With PBEsol, we obtain for Ba3Sc2Bi4 in C2/m, #12 a calculated Eg of 0.23 eV.

With AM05, we obtain for a (100)-oriented CdZn3O4 surface in I-42m, #121 (d_slab = 11.7 Å) a calculated Eg of 0.35 eV. Measurements on CdZn3O4 (alloy, P63mc) find a band gap of 2.46 eV (film, near-band-edge luminescence).

Calculations on a sheet of InSbGeTe4 in R3m (1 layer) with LDA yield a calculated Eg of 0.34 eV.

Calculations on a (100)-oriented PdAu2Zn6 surface in C2/m, #12 (d_slab = 12.5 Å) with HSE06 yield a calculated Eg of 0.00 eV.